Calculated properties

ordered Hg0.6Zn0.4Se (No. 160) was studied in PET-MAD-S 1.6 (machine-learned potential), where its formation energy equals -0.47 eV/atom.
Within DFT-PBEsol, ordered Ba0.5Ca0.5Mg2P2 (No. 67) is found to have a formation energy of -0.83 eV/atom.
Within DFT-PBEsol, Hf3SiC (Cmcm) is found to have a volume of 16.1 Å³/atom.
Within PET-OMat-S (machine-learned potential), ordered HfIrCoGa0.5Al0.5 (No. 115) is found to have a shear modulus (Hill average) of 59.76 GPa, a Young's modulus (Hill average) of 162.1 GPa, an elastic constant C11 of 287.0 GPa, an elastic constant C12 of 110.3 GPa, an elastic constant C13 of 165.8 GPa and an elastic constant C33 of 234.1 GPa.
Within r2SCAN+rVV10, NaCuCdS2 (sodium copper cadmium sulfide) (No. 156) (P = 3 GPa) is found to have an electron effective mass of 0.19 m_e.
BeCu2HfTe4 (I-4) was studied in HLE16, where its theoretical band gap equals 1.16 eV.
Within rMS-RPBEl, Sc4Mn4PbSi3 (scandium manganese lead silicide) (No. 107) (FM spin arrangement) is found to have a magnetic moment of 0.76 μB/atom.
In the lab, NiAl (Pm-3m) shows a formation enthalpy of -120 kJ/mol (give or take 0.041, by oxide melt solution calorimetry). nickel monoaluminide (No. 166) was studied in SevenNet-0 (machine-learned potential), where its formation energy equals -0.44 eV/atom.
Within DFT-r2SCAN, ordered Ga0.75Al0.25N (No. 156) (-1.6% uniaxial strain parallel to [0001]) is found to have an electron effective mass of 0.22 m_e.
intermetallic Co4NiPt4Cu (No. 8) (P = 1.5 GPa) was studied in DFT-PBEsol, where its volume equals 12.6 Å³/atom.
Within SG4, FeRu3Al12 (Amm2) (-2.25% biaxial strain in the (001) plane) is found to have a volume of 16.1 Å³/atom.
Ru3GaC (ruthenium gallium carbide) (No. 221) was studied in MACE-MPA-0 (machine-learned potential), where its longitudinal speed of sound in a polycrystal equals 6.670 km/s, its transverse speed of sound in a polycrystal equals 3.138 km/s and its elastic Debye temperature equals 448.3 K.
hafnium diselenide (No. 29) was studied in DFT-HSE06, where its formation energy equals -1.34 eV/atom.
Within MACE-MPA-0 (machine-learned potential), ordered AgIn0.5Ga0.5Se0.5Te1.5 (No. 1) (ordered P1 structure with 67% unlike-atom pairs) is found to have a volume of 31.8 Å³/atom.
Mg4Zn3O7 (magnesium zinc oxide) (No. 166) (ordered R-3m structure with 29% unlike-atom pairs) was studied in DFT-PBEsol, where its volume equals 9.5 Å³/atom.
La2PbI2 (R-3m) (+0.5% biaxial strain in the (001) plane) was studied in M05-2X, where its theoretical smallest direct gap equals 3.097 eV and its median energy of the optical transitions equals 6.113 eV.